Formula, Symmetry, System, Method, Remark, Result, measured
CsO3Cl, Pmn21, "(100) facet, 6.6 Å thick", PW91, -, electron affinity 0.5 eV, -
TaPb2AlO6, Pmm2, "neutral vacancy on the O sublattice (V_{O}) (site 2 of 5), supercell size: 40 atoms, reference: pure elements", MACE-MPA-0+D3(BJ) (machine-learned potential), -, formation energy 4.7 eV, -
Si, C2/m, "(001) facet, hydrogen-terminated film, 11.1 Å thick", HSE06@PBE, -, calculated band gap 1.8 eV, "bulk Si (diamond, Fd-3m): band gap = 1.11 eV (298 K)"
SnGeSb4S3Te5, Pm, -, PBE0, doubtful: it includes the strain energy of another functional's geometry, energy of mixing from Ge2Sb4S3Te5 and Sn2Sb4S3Te5 in the Pm structure 7.983 meV/atom, -
Ga6In6TeS2Se9, P31m, -, PET-OMAD-S+D3(BJ) (machine-learned potential), -, formation energy -0.5 eV/atom, -
gamma-Si3N4, Fd-3m, -, PBEsol, -, lattice constant a 7.746 Å; density 4.009 g/cm³; mean distance to the nearest neighbour 1.807 Å; mean distance from Si to its 4 nearest neighbours 1.846 Å, "a = 7.738 Å (cubic spinel (gamma), powder, quoted from earlier experiment), density = 3.93 g/cm³ (γ, powder, X-ray density, X-ray diffraction)"
Al2SrSi2, -, "film, in (11-20) orientation,, ≈8-Å-thick layer with the outermost Sr substituted by Ca, indices in the ordered crystal's lattice basis", PBEsol, -, ionization potential 4.0 eV, -
Sc2GaN3, P3m1, "neutral vacancy on the Sc sublattice (V_{Sc}) (site 3 of 4), supercell of 36 atoms", PBE, doubtful, net spin moment of the cell 3 μB, -
YS, Immm, -, PBEsol, -, lattice constant a 3.856 Å; lattice constant b 3.866 Å; lattice constant c 5.456 Å; density 4.941 g/cm³; mean distance to the nearest neighbour 2.728 Å; mean distance from S to its 6 nearest neighbours 2.729 Å, "YS (cubic, Fm-3m): density = 4.92 g/cm³"
hexagonal CdS, -, "substitutional P on the S site (P_{S}), 1/18 substitution", PBEsol, -, lattice constant a 4.125 Å; lattice constant c 6.736 Å; mean distance from the doped site to its 4 nearest neighbours 2.483 Å; change in volume per atom 0.006 %, -
FeNi, Pmma, "(001) facet, 17.2 Å thick", EAM (force field), -, surface energy 1.6 J/m2, -
M-type LuTaO4, C2/c, "(010) surface, 10.9 Å film", HSE06@PBE, -, electron affinity 2.9 eV, -
WTaC2, Pmm2, "neutral vacancy on the Ta sublattice (V_{Ta}), supercell size: 32 atoms, reference: pure elements", PBEsol, -, formation energy 5.4 eV, -
TiHf3O8, Immm, -, PBE, -, calculated smallest direct gap 2.670 eV, -
Al2Ba3Si2, Immm, -, PBEsol, -, formation energy -0.4 eV/atom, -
MoSnSeS3, Pm, -, PBE+D3(BJ), -, density of states within about 0.4 eV of the Fermi level 0.289 states/eV per atom, -
TlLuAsCl, R3m, -, HSE06@PBE, -, calculated band gap 2.5 eV, -
Mo2W2TeS3Se4, Pm, -, PET-OMAD-S+D3(BJ) (machine-learned potential), -, bulk modulus 69 GPa, -
Pt2SSe2Te, Pm, "substitutional Bi on the Te site (Bi_{Te}), 1/4 substitution", PET-OMat-S (machine-learned potential), doubtful: it includes the strain energy of another functional's geometry, substitution energy 0.1 eV, -
GdO, F-43m, "(110) surface, 5.7 Å film", PBE, not the ground state, magnetic moment 3.6 μB/atom, -
CaBaF2Cl2, Imma, -, WC, doubtful: the cell and its end members may not have kept one structure, energy of mixing from CaFCl and BaFCl in the P4/nmm structure 38.27 meV/atom, -
Bi3SbSeTe5, Pm, -, PBE+D3(BJ), -, calculated band gap 0.2 eV, -
VAlC2, R3m, "(11-20) facet, 6.5 Å thick", LDA, -, ionization potential 4.7 eV, -
FePd, R-3m, "(11-20) surface, 5.4 Å film", LDA, -, magnetic moment 1.7 μB/atom, -
ZrSiO4, -, "film, in (001) orientation,, thickness ~8 Å, Se replacing the outermost O atoms", LDA, -, ionization potential 4.9 eV, -
Ni2CoSi6, Immm, "substitutional Mn on the Co site (Mn_{Co}), 1/4 substitution", PBEsol, -, substitution energy 0.7 eV, -
PtBaSb, P-6m2, -, PBE, doubtful, mean Fermi velocity 4.507 10⁵ m/s, -
V3Si4As2, C222, "(001) facet, 19.3 Å thick", PBEsol, -, mean distance to the nearest neighbour 2.447 Å; distance between the film's outermost nuclei 17.50 Å; shortest distance between two atoms 2.388 Å, -
Ge2PbC3, P3m1, "freestanding sheet, 1-layer", rev-vdW-DF2, -, cleavage energy 0.4 J/m2, -
InSc5N6, C2/m, -, PBEsol, -, volume 11 Å³/atom, -
HfSbCl, P3m1, "freestanding sheet, 2 ML", PBE+D3(BJ), -, mean distance to the nearest neighbour 2.737 Å; height between the outermost atoms 11.75 Å; mean spacing of the layers 7.580 Å, -
ZrHf4C5, C2/m, -, r2SCAN, -, density of states within about 0.2 eV of the Fermi level 0.123 states/eV per atom, -